Computed values

Formula	Space group	System	Method	Remark	Result	lab value
La4AlPt3Ge4	#5	-	PET-OMAD-S (machine-learned potential)	-	enthalpy of formation -1.0 eV/atom	-
MoRh2	P63/mmc	-	r²SCAN	-	ρλ along the c-axis 12.97 10⁻¹⁶ Ω m²	-
post-perovskite MgGeO3	-	-	HSE	-	theoretical lowest direct band-gap energy E_dir 4.734 eV	MgGeO3 (Pbca): optical gap = 5.68 eV (polycrystal, 295 K, diffuse reflectance)
InGaZnO4	#160	+1% (10-10) biaxial strain, out-of-plane dimension fixed	optB88-vdW	-	theoretical VBM–CBM gap 1.2 eV	unstrained InGaZnO4 (R-3m): band gap = 3.5 eV (single crystal)
CaTi2O4-type MgAl2O4	-	-	SCAN	doubtful: it includes the strain energy of another functional's geometry	enthalpy of formation -3.3 eV/atom	MgAl2O4 (spinel, Fd-3m): formation enthalpy = -2300.3 kJ/mol (298 K, assessed for consistency with phase equilibria)
RuGe2	C2/m	at 5 GPa	PET-OMAD-S (machine-learned potential)	-	minimum optical phonon frequency ω_min at the Γ point (imaginary modes negative) 123.6 cm⁻¹	-
In4AuCu	#97	-	GGA-PBEsol	-	theoretical VBM–CBM gap 0.0 eV	-
AgZrPO5	#15	-	r2SCAN+D3(BJ)	doubtful	orientationally averaged effective hole mass (harmonic average) 6.561 m₀	-